Calculated properties

We ran PBEsol on AuGaMgY (space group F-43m) (under uniaxial strain of +2% in the [110] direction, other dimensions fixed) and found that its calculated bandgap is 0.00 eV.
When Pb2S2Se2Ti (space group Fmm2) (with the lattice vectors of Cd2TiSe2S2) is calculated with r2SCAN, the calculated bandgap is 0.00 eV.
In the lab, BP (zinc blende, F-43m) shows a band gap of 2.0 eV. We ran TASK on BP (space group R-3m) and found that its calculated bandgap is 1.08 eV.
When TiZn5 (space group P2/m) is calculated with HSE06, the calculated bandgap is 0.00 eV.
We ran r2SCAN+SOC on Ga3InP2Sb2 (space group Pm) (under uniaxial strain of -4.5% in the [100] direction, other dimensions fixed) and found that its calculated bandgap is 0.00 eV.
We ran SCAN+rVV10 on MgS (space group F-43m) and found that its calculated bandgap is 4.16 eV.
Measurements on AlTa (phase not stated) find a band gap of 0 eV (metallic, no gap). When AlTa (space group Cmmm) is calculated with HSE06, the calculated bandgap is 0.00 eV.
When ErPdCu4 (space group F-43m) is calculated with LDA+U, the calculated bandgap is 0.00 eV.
When Al2Mg2SeTe4 (space group P-3m1) (-0.5% uniaxial strain parallel to [1-100]) is calculated with r2SCAN+rVV10, the calculated bandgap is 1.12 eV.
When Ag2InSb2Sn (space group Cm) is calculated with HSE06, the calculated bandgap is 0.00 eV.
When Pd3Zn (space group Pm-3m) is calculated with r2SCAN, the calculated bandgap is 0.00 eV.
When SeSr2Te (space group P4/mmm) is calculated with rev-vdW-DF2, the calculated bandgap is 2.07 eV.
We ran HSE06 on ZrGa2Al3 (space group P-4m2) and found that its calculated bandgap is 0.00 eV.
We ran SCAN on ScGaN2 (space group R-3m) and found that its calculated bandgap is 1.23 eV.
When Hg3S2Se (space group P31m) (with the lattice vectors of Cd3S2Se) is calculated with HSE06, the calculated bandgap is 0.29 eV.
When Hg5Se4Te (space group R3m) is calculated with r2SCANh, the calculated bandgap is 0.00 eV.
We ran AM05 on KCsAl2Si2 (space group P4mm) and found that its calculated bandgap is 0.00 eV.
We ran r2SCAN+SOC on NbW2Pt3 (space group P4/mmm) and found that its calculated bandgap is 0.00 eV.
Experimentally, Al0.25Ga0.25In0.5P (alloy, F-43m) at ambient pressure has a band gap of 2.25 eV (disordered alloy, at direct-indirect crossover composition). When AlGaIn2P4 (space group P3m1) (under 4 GPa) is calculated with HSE06, the calculated bandgap is 1.68 eV.
Experiment gives In0.25Ga0.75N (alloy, wurtzite, P63mc) a band gap of 2.71 eV (film, spectroscopic ellipsometry). We ran LDA on Ga3InN4 (space group Pmm2) and found that its calculated bandgap is 0.97 eV.
We ran HSE06 on AsAuO2 (space group P21/m) and found that its calculated bandgap is 2.36 eV.
We ran HISS on Ge2SnV (space group Pmc21) and found that its calculated bandgap is 0.00 eV.
We ran revPBE0 on Sr2SiO4 (space group P21/m) and found that its calculated bandgap is 6.89 eV.
When GaSiTi (space group Cmcm) (+1.6% uniaxial strain parallel to [010]) is calculated with rVV10, the calculated bandgap is 0.00 eV.
When LuO7ScSi2 (space group C2) is calculated with sX-LDA, the calculated bandgap is 6.47 eV.
We ran PBEsol on Br6MgSn (space group R-3) (-3% biaxial strain parallel to (0001)) and found that its calculated bandgap is 1.19 eV.
When MgPb4Se2Te3 (space group R3m) is calculated with HSE06, the calculated bandgap is 1.16 eV.
When GePb4Te5 (space group I4/mmm) is calculated with HSE06, the calculated bandgap is 1.15 eV.
We ran HSE06 on Be3Hg4Se2Te5 (space group R3m) and found that its calculated bandgap is 0.33 eV.
We ran PBEsol on LaScTa2O8 (space group C2) (-3% biaxial strain in the (100) plane) and found that its calculated bandgap is 3.67 eV.
When Al3As4In (space group Pmm2) (with the lattice vectors of InAl3P4) is calculated with r2SCAN, the calculated bandgap is 1.51 eV.
When Ag4C2O5S (space group Pm) is calculated with HSE06, the calculated bandgap is 1.66 eV.